Compound	Symmetry	Case	Functional	Remark	Result	experimental value
V2HfC2N	P3m1	-	PBEsol	without LO-TO splitting	highest-frequency Γ mode without LO–TO splitting 687 cm⁻¹	-
Ga2NbZrSb2	P4mm	-	rev-vdW-DF2	-	formation energy per atom -0.4 eV per atom	-
PtMoZr2	Fm-3m	-	HSE06	without LO-TO splitting	highest-frequency Γ mode without LO–TO splitting 210 cm⁻¹	-
ordered ZnS0.5Se0.5	Pmc2_1	-	PBEsol+U	-	calculated Eg^dir 1.718 eV	-
CaBaLi2Sb2	P-3m1	-	SCAN	-	calculated Eg^dir 1.067 eV	-
PtGe	P2_13	-	PBEsol	-	cell volume per atom 16 A^3/atom	PtGe (Pnma): volume = 16.08 Å³/atom (diffraction)
Ba3OSe2	P-3m1	-	PBEsol	-	c13 33.60 GPa; c33 73.69 GPa; c44 31.72 GPa; ν_VRH 0.332; polycrystalline longitudinal elastic wave velocity vl 3.582 km/s; transverse elastic wave velocity in the polycrystal 1.797 km/s	-
ZnMgLi2Sb2	P-4m2	-	r2SCAN	-	cell volume per atom 23 A^3/atom	-
ordered Rb0.5Li0.5Cl	Cmcm	-	r2SCAN	without LO-TO splitting	highest-frequency Γ mode without LO–TO splitting 381 cm⁻¹	-
NiRe2O8	P-3m1	+1% biaxial strain in the (0001) plane	LDA+U	-	cell volume per atom 15 A^3/atom	-
ZrTe2S6	C2/m	(001) plane strained biaxially by -2%	PET-OMat-S+D3(BJ) (machine-learned potential)	without LO-TO splitting	highest-frequency Γ mode without LO–TO splitting 314 cm⁻¹	-
Ti3Al5	Pmmm	-	TM	-	cell volume per atom 16 A^3/atom	-